According to r²SCAN, Y4SiO8 [C2/m] (at 3 GPa) has a longest distance from Y to its first shell of neighbours of 2.500 Å and a change in volume of -1.962 %.

According to vdW-DF-C09, trigonal HgHfN2 [P3m1, #156] (remark: without LO-TO splitting) has a top optical phonon of 658 cm⁻¹.

At the M06-2X level, orthorhombic Cs2SeS2 [Cmc21, #36] (-3% uniaxial strain along [001], other dimensions held) shows a calculated smallest direct gap of 4.476 eV.

According to MACE-MPA-0 (machine-learned potential), Mg4STe3 [R3m] has a bulk modulus of 43 GPa.

According to TPSSh, monoclinic Ag2CdGeTe3S [Cm, #8] (Cm order with 50% unlike pairs) (remark: doubtful: it includes the strain energy of another functional's geometry) has an energy relative to the P1 order with 67% unlike pairs of 5.037 meV/atom.

At the SevenNet-l3i5 (machine-learned potential) level, tetragonal tungsten trioxide [P4/ncc, #130] (+2.4% uniaxial strain along [100]) shows a volume of 14.5 Å³ per atom. In the lab, unstrained WO3 (P4/ncc) shows a volume of 13.74 Å³/atom (diffraction).

According to vdW-DF, trigonal Ta2MnS2Se4 [P3m1, #156] (spins ferromagnetic) has a density of states within about 0.4 eV of the Fermi level of 0.635 states/eV per atom, a spin polarisation near the Fermi level of -10.19 % and a largest spin moment on one atom of 2.911 μB.

According to HSE, orthorhombic ordered Sc0.25Ga0.5Al0.25N [Pmm2, #25] has a calculated band gap of 3.79 eV.

At the r2SCAN+D3(BJ) level, triclinic C7H9NO2S [P1, #1] (+1.5% biaxial strain in the (100) plane) shows a volume of 9.6 Å³ per atom. In the lab, unstrained C7H9NO2S (P1) shows a volume of 10.14 Å³/atom (295 K, diffraction).

At the RPA@PBEsol level, tetragonal TiCoCu [I4mm, #107] (remark: doubtful: it includes the strain energy of another functional's geometry) shows an energy relative to the Cmcm structure of 38.02 meV/atom.

At the HSE level, monoclinic Sr4SbPBr2 [P21/m, #11] shows an energy of formation of -1.68 eV per atom.

At the MACE-MPA-0 (machine-learned potential) level, tetragonal Fe5Co3PtNi [P4mm, #99] (-1% uniaxial strain along [110]) (remark: doubtful: it relaxed to a cell whose proportions differ from the given one's by over 8%) shows a volume of 12.2 Å³ per atom.

At the HSE level, orthorhombic Ag3Al5 [Pmmm, #47] shows a density of states within about 0.2 eV of the Fermi level of 0.301 states/eV per atom.

According to HSE, tetragonal PdAuSn4 [P4/mmm, #123] has a density of states within about 0.2 eV of the Fermi level of 0.309 states/eV per atom.

According to HSE, rhombohedral ScCuAl4Ge2 [R-3m, #166] has a volume of 17.9 Å³ per atom.

At the GGA-PBEsol level, cubic MnIrCoSn [F-43m, #216] shows a density of states within about 0.2 eV of the Fermi level of 0.279 states/eV per atom, a mean Fermi velocity of 5.895 10⁵ m/s, a spin polarisation near the Fermi level of 88.44 %, a shear modulus (Hill average) of 67.68 GPa, a Young's modulus (Hill average) of 183.1 GPa and an elastic constant C11 of 252.6 GPa.